Computed values

When tetragonal KCu4S4 [I4/mmm, tetragonal] is calculated with r²SCAN, the net spin moment is 0.0 Bohr magnetons per atom.
When monoclinic Ni2CoSiS4 [C2, monoclinic] is calculated with r²SCAN, the net spin moment is 0.0 Bohr magnetons per atom.
When hexagonal Zr5Si3B [P63/mcm, hexagonal] is calculated with GGA-PBE, the theoretical density is 5.80 g/cm^3, the energy relative to competing phases is 78 meV/atom, the atomisation energy per atom is 6.49 eV per atom and the density of states at the Fermi level is 0.67 per eV per atom.
When Heusler Pd2TiAl is calculated with r²SCAN, the theoretical density is 7.98 g/cm^3, the energy relative to competing phases is -37 meV/atom, the atomisation energy per atom is 4.89 eV per atom and the density of states at the Fermi level is 0.82 per eV per atom.
We ran GGA-PBE on hexagonal calcium sulphate [P6222, hexagonal] and found that its theoretical density is 2.47 g/cm^3, its energy relative to competing phases is 3 meV/atom and its atomisation energy per atom is 5.09 eV per atom. As measured, it has a density of 2558 kg/m³, or 2.558 g/cm³ (γ (soluble anhydrite), hexagonal, may retain under 0.05 H2O, X-ray density). As measured, CaSO4 (Cmcm) has a cohesive energy of 2887.8 kJ/mol (298 K, enthalpy of atomisation at 298.15 K).
When orthorhombic Sc3Fe4AlGe [I212121, orthorhombic] is calculated with r²SCAN, the formation energy is -0.4 eV per atom.
We ran r²SCAN on BaLaMgSbO6 [P21/m] and found that its theoretical density is 6.59 g/cm^3, its energy relative to competing phases is -28 meV/atom and its atomisation energy per atom is 5.58 eV per atom.
When rock salt holmium monotelluride [Fm-3m, cubic] is calculated with r²SCAN (remark: 4f moments left out), the net spin moment is 0.0 Bohr magnetons per atom.
When trigonal Mg3FeO4(OH) [P-3m1, trigonal] is calculated with r2SCAN+rVV10, the volume per atom is 10 Å^3/atom.
We ran r2SCAN+rVV10 on tetragonal ordered K1.5Na0.5WTcO6 [I-42d, tetragonal] and found that its electron effective mass in the lightest direction is 1.74 mₑ, its maximum directional electron effective mass is 8.93 mₑ, its electron density-of-states effective mass is 9.74 mₑ, its energy of the next band above the CBM at the same k-point, relative to the CBM is 0.51 eV, its smallest vertical gap to the next band up among states near the conduction band edge is 0.00 eV and its magnitude of the exchange splitting of the conduction band edge is 0.00 eV.
When orthorhombic Sr3Cu2AuAs3 [Cmcm, orthorhombic] is calculated with HSE, the calculated energy band gap is 0.5 eV.
We ran GW (G0W0 from r2SCAN) on triclinic HgPt2I6 [P-1, triclinic] (start: r²SCAN) and found that its calculated energy band gap is 2.0 eV.
We ran r²SCAN on Mn3O4 [Pbam] and found that its calculated energy band gap is 0.2 eV.
We ran r2SCAN+rVV10 on HfTa5Se3 [Pmmn] and found that its theoretical density is 12.68 g/cm^3, its energy relative to competing phases is 34 meV/atom, its atomisation energy per atom is 6.94 eV per atom and its density of states at the Fermi level is 0.31 per eV per atom.
When orthorhombic Ca3Cr2O5 [Immm, orthorhombic] is calculated with r²SCAN, the volume per atom is 12 Å^3/atom.
When orthorhombic Y2Pt3Si2 [Pbam, orthorhombic] is calculated with r²SCAN, the theoretical density is 11.00 g/cm^3, the energy relative to competing phases is -32 meV/atom, the atomisation energy per atom is 6.24 eV per atom and the density of states at the Fermi level is 0.23 per eV per atom.
We ran r²SCAN on tetragonal Ni6Ge2P [I4/mmm, tetragonal] and found that its theoretical density is 7.69 g/cm^3, its energy relative to competing phases is 104 meV/atom, its atomisation energy per atom is 4.62 eV per atom and its density of states at the Fermi level is 0.43 per eV per atom.
We ran r2SCAN+rVV10 on tetragonal Ca3Mn3SnGe2 [P4/nmm, tetragonal] and found that its formation energy is -0.6 eV per atom.
We ran r2SCAN+rVV10 on aravaipaite (Pb3AlF9·H2O) [P-1, triclinic] and found that its volume per atom is 13 Å^3/atom. Measurements on it find a volume of 13.00 Å³/atom (diffraction).
When orthorhombic CaPt3As2 [Imma, orthorhombic] is calculated with r²SCAN, the theoretical density is 11.54 g/cm^3, the atomisation energy per atom is 4.68 eV per atom and the density of states at the Fermi level is 0.41 per eV per atom.
We ran r2SCAN+U+rVV10 on triclinic LiFe(AsO4)(OH) [P-1, triclinic] and found that its formation energy is -1.7 eV per atom.
We ran G0W0 from r2SCAN on LuAlCl6 [R3] (start: r²SCAN) and found that its minimum direct G0W0 band gap (r2SCAN starting point) is 7.98 eV and its offset of the smallest direct gap above the band gap in G0W0 starting from r2SCAN is 0.05 eV.
We ran r²SCAN on orthorhombic uranyl oxide [Pnma, orthorhombic] and found that its elastic shear modulus is 39 GPa and its Young's modulus of elasticity is 99 GPa.
When CeIr6Sb [Fm-3m] is calculated with r²SCAN, the theoretical density is 18.27 g/cm^3, the energy relative to competing phases is 209 meV/atom, the atomisation energy per atom is 6.36 eV per atom and the density of states at the Fermi level is 0.42 per eV per atom.
When tetragonal Pb2Hg4CdF10 [P4/mmm, tetragonal] is calculated with r²SCAN, the theoretical density is 8.83 g/cm^3, the energy relative to competing phases is 27 meV/atom and the atomisation energy per atom is 2.97 eV per atom.
When Eu5As2Te [I4/mcm] is calculated with GGA-PBE, the volume per atom is 30 Å^3/atom.
When orthorhombic ordered Cs0.6Li0.4F [Amm2, orthorhombic] is calculated with r²SCAN, the formation energy is -2.8 eV per atom.
When orthorhombic MnBeB [Cmcm, orthorhombic] is calculated with r²SCAN, the maximum local magnetic moment is 0.23 μ_B, the magnetization is 0.00 T, the Fermi-level spin polarization magnitude is 0.0 % and the energy of the lowest non-ferromagnetic order relative to the ferromagnetic state is -2.7 meV per magnetic atom.
We ran r2SCAN+U on rhombohedral Sr3MgCoO6 [R-3c, rhombohedral] and found that its volume per atom is 13 Å^3/atom.
We ran r2SCAN+U on orthorhombic Be2MnO4 [Cmmm, orthorhombic] and found that its formation energy is -2.4 eV per atom.
We ran GGA-PBE on cubic barium difluoride and found that its occupied Ba p-band center is -8.06 eV and its offset of the lower fluorine p-band edge above the upper barium p-band edge is 5.87 eV.
When triclinic FeOsF6 [P-1, triclinic] is calculated with r2SCAN+rVV10, the formation energy is -2.1 eV per atom.